Simulation summary

When Ti-site Zr (Zr_Ti) in β-TiCl3 (1 out of 6) is calculated with rev-vdW-DF2, the lattice parameter a is 6.214 Å, the c lattice constant is 5.718 Å, the average of the 6 shortest interatomic distances from the doping site is 2.505 Å and the change in cell volume per atom is 2.364 %.
We ran DFT (PBEsol) on layered hexagonal AlN (P63/mmc) and found that its lattice parameter a is 3.301 Å and its c lattice constant is 4.140 Å.
We ran DFT (PBE) on Al2InN3 (P3m1) and found that its lattice parameter a is 3.268 Å and its c lattice constant is 16.02 Å.
We ran r2SCAN meta-GGA on Al3In3AsSb5 (Pmm2) and found that its lattice parameter a is 4.433 Å, its lattice parameter b is 4.448 Å and its c lattice constant is 18.86 Å.
When CrCuS2 (R3m) is measured, a = 3.473, c = 18.616 Å (4 K, diffraction). When CrCuS2 (R3m) is calculated with DFT (PBE), the lattice parameter a is 3.524 Å and the c lattice constant is 18.38 Å.
When Hf-site Ta (Ta_Hf) in zinc blende HfN (1 out of 16) is calculated with DFT (PBE), the lattice parameter a is 4.897 Å, the average of the 4 shortest interatomic distances from the doping site is 2.075 Å and the change in cell volume per atom is -0.635 %.
When Ga-site Fe (Fe_Ga) in wurtzite GaAs (doped with 12.5% iron) is calculated with DFT (PBEsol), the lattice parameter a is 3.958 Å, the c lattice constant is 6.575 Å, the average of the 4 shortest interatomic distances from the doping site is 2.344 Å and the change in cell volume per atom is -1.567 %.
We ran DFT (PBEsol) on a (100) surface slab of Ga3Ti (~8 Å thick) and found that its lattice parameter a is 3.757 Å, its lattice parameter b is 8.699 Å, its mean NN distance is 2.673 Å and its geometric thickness (center to center of the outermost atoms) is 5.826 Å.
When Cu2MnSn (Ama2) is calculated with DFT (PBEsol) (remark: not the ground state), the lattice parameter a is 4.264 Å, the lattice parameter b is 9.453 Å, the c lattice constant is 5.538 Å, the volumetric mass density is 8.948 g/cm3, the mean NN distance is 2.595 Å and the minimum distance between any two atoms is 2.554 Å.
When Al2PAs (R3m) (under +1.5% of biaxial strain in the (0001) plane ({111} on the underlying cubic axes)) is calculated with DFT (PBEsol), the lattice parameter a is 4.001 Å and the c lattice constant is 19.15 Å.
We ran DFT (PBE) on In-site Hg (Hg_In) in AlGa2InSb4 (Pm) (1 out of 4) and found that its lattice parameter a is 7.362 Å, its lattice parameter b is 4.405 Å, its c lattice constant is 7.737 Å, its average of the 4 shortest interatomic distances from the doping site is 2.803 Å and its change in cell volume per atom is -0.953 %.
We ran DFT (PBEsol) on Sn substituting for Ta in HfTaNb2C4 (P4/mmm) (1 in 4) and found that its lattice parameter a is 4.502 Å, its c lattice constant is 4.497 Å, its average of the 6 shortest interatomic distances from the doping site is 2.291 Å and its change in cell volume per atom is 1.281 %.
We ran DFT (PBE) on Fe substituting for Ni in TiNiSi2 (P4/mmm) (1 in 8) and found that its lattice parameter a is 3.804 Å, its c lattice constant is 3.549 Å, its average of the 12 shortest interatomic distances from the doping site is 2.607 Å and its change in cell volume per atom is -0.033 %.
We ran PBE+D3(BJ) on SnHfS2Se2 (Cm) and found that its lattice parameter a is 13.54 Å, its lattice parameter b is 3.677 Å, its c lattice constant is 6.529 Å, its volumetric mass density is 6.012 g/cm3, its mean NN distance is 2.582 Å and its angle between the a and c axes of the conventional cell is 118.0 deg.
We ran r2SCAN meta-GGA on Sn-site Bi (Bi_Sn) (next to 4 Ge) in PbSn2SiGe4 (Pm) (doped with 25% bismuth) and found that its lattice parameter a is 7.072 Å, its lattice parameter b is 4.309 Å, its c lattice constant is 7.385 Å, its average of the 4 shortest interatomic distances from the doping site is 2.766 Å and its change in cell volume per atom is 2.326 %.
We ran DFT (PBE) on Pd-site Au (Au_Pd) in PdPt5Si3 (C2) (1 out of 4) and found that its lattice parameter a is 12.76 Å, its lattice parameter b is 5.605 Å, its c lattice constant is 4.128 Å, its average of the 10 shortest interatomic distances from the doping site is 2.757 Å and its change in cell volume per atom is 0.724 %.
We ran DFT (PBE) on N-site P (P_N) (site 2 of 2) in Hf5C2N3 (C2/m) (1 out of 9) and found that its lattice parameter a is 5.693 Å, its lattice parameter b is 3.285 Å, its c lattice constant is 13.52 Å, its average of the 6 shortest interatomic distances from the doping site is 2.479 Å and its change in cell volume per atom is 3.318 %.
We ran DFT (PBE) on N-site Se (Se_N) (next to 6 Nb) in NbZrN2 (P-3m1) (1 out of 16) and found that its lattice parameter a is 3.125 Å, its c lattice constant is 11.24 Å, its average of the 6 shortest interatomic distances from the doping site is 2.454 Å and its change in cell volume per atom is 4.384 %.
When S substituting for N (site 1 of 8) in SiGe5N8 (Pm) (1 in 16) is calculated with r2SCAN meta-GGA, the lattice parameter a is 8.103 Å, the lattice parameter b is 3.088 Å, the c lattice constant is 8.134 Å, the average of the 3 shortest interatomic distances from the doping site is 2.215 Å and the change in cell volume per atom is 5.898 %.
When Ge-site In (In_Ge) in MgGeO3 (C2/m) (doped with 16.7% indium) is calculated with DFT (PBEsol), the lattice parameter a is 12.64 Å, the lattice parameter b is 3.090 Å, the c lattice constant is 5.867 Å, the average of the 4 shortest interatomic distances from the doping site is 2.032 Å and the change in cell volume per atom is 3.086 %.
When Sr-site Y (Y_Sr) in cubic TiSrO3 (Pm-3m) (1 out of 8) is calculated with r2SCAN meta-GGA, the lattice parameter a is 3.907 Å, the average of the 12 shortest interatomic distances from the doping site is 2.683 Å and the change in cell volume per atom is -0.518 %.
We ran PBE+D3(BJ) on ZrHfS4 (P-3m1) and found that its lattice parameter a is 3.615 Å, its c lattice constant is 45.89 Å, its volumetric mass density is 5.089 g/cm3, its mean NN distance is 2.546 Å and its average bond length from Hf to its 6 closest atoms is 2.539 Å.
When Ge2MoCrTe6 (R3) is calculated with PBE+D3(BJ), the lattice parameter a is 6.895 Å, the c lattice constant is 19.12 Å, the volumetric mass density is 6.699 g/cm3, the mean NN distance is 2.602 Å and the avg. interlayer spacing is 6.375 Å.
When Ga-site Zn (Zn_Ga) (site 3 of 3) in Ga3InSe4 (P3m1) (1 out of 12) is calculated with PBE+D3(BJ), the lattice parameter a is 3.854 Å, the c lattice constant is 15.74 Å, the average of the 4 shortest interatomic distances from the doping site is 2.454 Å and the change in cell volume per atom is -1.270 %.